{"formula": "Ru₂Lu", "sg": "Fd3̄m, no. 227", "xc": "SevenNet-l3i5 (machine-learned potential)", "longitudinal sound velocity v_l (polycrystalline) [km/s]": 4.189, "isotropic aggregate V_S [km/s]": 1.595, "θ_D^el [K]": 207.9, "experiment": "Ru2Lu (P63/mmc): Debye temperature 250 K (calorimetric, T³ term of the low-temperature heat capacity)"}
{"formula": "Pd₇Sb", "sg": "Fm3̄m, no. 225", "xc": "GFN1-xTB (tight binding)", "longitudinal sound velocity v_l (polycrystalline) [km/s]": 3.934, "isotropic aggregate V_S [km/s]": 1.278, "θ_D^el [K]": 175.7}